First-principles data

FeCoPd$_{4}$Mn$_{10}$ (C2/m)
functional: r²SCAN
remark: doubtful: it relaxed to a cell whose proportions differ from the given one's by over 8%
magnetic moment: 1.71 μB per atom

Co3Mn (P-6m2), on the lattice of Co3Pt
functional: r2SCAN+rVV10
magnetic moment: 2.24 μB per atom
measured: unstrained Co0.75Mn0.25 (alloy, Fm-3m): saturation moment per atom 0.5 μB (magnetisation)

ErZrBi (P4/nmm)
functional: r²SCAN
magnetic moment: 0.85 μB per atom

FeCu$_{3}$C$_{6}$N$_{6}$ (P$\bar{3}$1m)
functional: HSE
magnetic moment: 0.06 μB per atom

cobalt metagermanate (Cmcm)
functional: GGA-PBEsol
remark: not the ground state
magnetic moment: 0.60 μB per atom

Mn6PtPd (Fm-3m)
functional: r²SCAN
magnetic moment: 3.06 μB per atom

Ta$_{4}$TiCrFe$_{2}$ (P4/mmm)
functional: r²SCAN
remark: doubtful
magnetic moment: 0.09 μB per atom

AgFeBr$_{2}$I$_{2}$ (C2)
functional: HISS
magnetic moment: 0.00 μB per atom